{"compound": "niobium palladium silicide NbPd₅Si", "space_group": "P4/mmm", "method": "LDA+SOC", "calculated bandgap energy [eV]": 0.00}
{"compound": "intermetallic Co₂PtNi", "space_group": "P4/mmm", "method": "PBEsol+SOC", "density of states N(E) averaged over approximately EF ± 0.2 eV [states/eV per atom]": 1.054, "maximum local spin moment [Bohr magnetons]": 1.737, "largest orbital moment magnitude on any atom [Bohr magnetons]": 0.094}
{"compound": "PbBrCl", "space_group": "Cmmm", "method": "LDA", "me* [m_e]": 0.29}
{"compound": "AgSbTe2", "space_group": "Cmmm", "experiment": "AgSbTe2 (Fm-3m): band gap = 0.01 eV (very narrow gap, indirect)", "method": "r²SCAN", "calculated bandgap energy [eV]": 0.00}
{"compound": "InAl5P2Sb4", "space_group": "Cm", "method": "r²SCAN", "volume [Å^3/atom]": 27.1}
{"compound": "TiPtNi2Al4", "space_group": "R3m", "method": "LDA", "remark": "doubtful: it includes the strain energy of another functional's geometry", "formation energy from the elements [eV atom⁻¹]": -0.64}
{"compound": "intermetallic Ti₅CrMn₆", "space_group": "Immm", "system": "P = 10 GPa", "method": "r²SCAN", "density of states N(E) averaged over approximately EF ± 0.4 eV [states/eV per atom]": 0.877}
{"compound": "ordered Ca₃Sn₀.₅Si₀.₅O", "space_group": "P4/mmm", "method": "LDA", "volume [Å^3/atom]": 20.3}
{"compound": "barium tantalum chromium oxide Ba₃Ta₂CrO₉", "space_group": "P-3m1", "method": "r2SCAN-L", "magnetic moment per atom [μB per atom]": 0.13}
{"compound": "LuSc5Se4O4", "space_group": "P-1", "method": "r²SCAN", "density of states N(E) averaged over approximately EF ± 0.4 eV [states/eV per atom]": 0.277}
{"compound": "α-SnSe", "space_group": "Pnma", "experiment": "SnSe (Fm-3m): volume = 27.27 Å³/atom (diffraction)", "method": "LDA", "volume [Å^3/atom]": 25.9}
{"compound": "tin indium telluride Sn₂InTe₄", "space_group": "P2/m", "method": "optB88-vdW", "remark": "doubtful: it includes the strain energy of another functional's geometry", "formation energy from the elements [eV atom⁻¹]": -0.18}
{"compound": "cobalt rhodium arsenide CoRhAs₂", "space_group": "Pmn2₁", "method": "LDA", "remark": "doubtful: it includes the strain energy of another functional's geometry", "formation energy from the elements [eV atom⁻¹]": -0.39}
{"compound": "thallium ytterbium selenide TlYbSe₂", "space_group": "P6₃/mmc", "method": "PBE0", "remark": "4f levels left out", "calculated min. direct gap [eV]": 3.373}
{"compound": "La₄SeS₃O₄", "space_group": "Cm", "method": "r²SCAN", "calculated bandgap energy [eV]": 1.49}
{"compound": "Mg₂GeO₄", "space_group": "C2/m", "system": "at the lattice parameters of Mg₂SnO₄", "experiment": "unstrained Mg2GeO4 (Fd-3m): refractive index = 1.769 (powder, at 589 nm, grain immersion in white light)", "method": "mTASK", "remark": "doubtful: a control may not isolate what it is meant to, or may not be quite as described", "onset energy of strong light absorption (abs. coeff. 10/μm) [eV]": 6.065, "optical reflectivity at a wavelength of 589 nm [%]": 5.677, "refractive index at 589 nm": 1.626, "refractive index at 193 nm": 1.861, "extinction coefficient k at 193 nm": 0.207}
{"compound": "hafnium niobium carbide HfNb₄C₅", "space_group": "R-3m", "method": "SevenNet-l3i5 (machine-learned potential)", "formation energy from the elements [eV atom⁻¹]": -0.64}
{"compound": "LaMn₂SiN", "space_group": "Cmcm", "system": "uniaxial strain ∥ [100]: -0.75%", "method": "r²SCAN", "a-axis length [Å]": 3.844, "cell parameter along the b axis [Å]": 11.41, "c-axis lattice parameter [Å]": 7.290, "volumetric mass density [g cm⁻³]": 6.040, "avg. NN distance rNN [Å]": 2.195, "min. N–1NN distance [Å]": 1.927}
{"compound": "magnesium niobium oxide MgNb₂O₆", "space_group": "P-31m", "experiment": "MgNb2O6 (Pbcn): optical gap = 4.2 eV (single crystal, 15 K, optical absorption edge)", "method": "r2SCAN+rVV10", "calculated min. direct gap [eV]": 3.336}
{"compound": "lithium platinum hydride Li₂PtH₆", "space_group": "Fm-3m", "system": "uniaxial strain ∥ [110]: -1%", "method": "r²SCAN", "volume [Å^3/atom]": 8.1}
{"compound": "Zn₂SbV₃O₈", "space_group": "R-3m", "method": "GGA-PBEsol", "remark": "not the ground state", "density of states N(E) averaged over approximately EF ± 0.4 eV [states/eV per atom]": 0.448, "near-EF spin polarization [%]": 72.14, "VRH shear modulus G [GPa]": 57.96, "E_Hill [GPa]": 154.5, "stiffness matrix element C11 [GPa]": 205.5, "stiffness matrix element C12 [GPa]": 96.02}
{"compound": "MgZnHg2Te4", "space_group": "I-42m", "system": "+3% biaxial strain in the (001) plane", "method": "GGA-PBEsol", "energy difference ΔE with respect to the unstrained lattice [meV per atom]": 7.355, "mean in-plane normal stress in the tension-positive convention [GPa]": 1.192}
{"compound": "CrC", "space_group": "Fm-3m", "system": "-3% biaxial strain in the (001) plane", "method": "AM05", "volume [Å^3/atom]": 7.8}
{"compound": "intermetallic Pt₈Al", "space_group": "I4/mmm", "system": "uniaxial strain ∥ [001]: -2%", "method": "MEAM (force field)", "energy difference ΔE with respect to the unstrained lattice [meV per atom]": 2.725, "uniaxial stress σ (positive in tension) [GPa]": -2.851}